Benchmark for chekhovichite (Bi2Te2O5(TeO3)2)

Volume: calculated: hybrid DFT (HSE06) 15.96 Å³/atom; r2SCAN+rVV10 15.13 Å³/atom; DFT (r2SCAN) 15.64 Å³/atom; r2SCANh 15.55 Å³/atom | experiment: 15.40 Å³/atom (diffraction)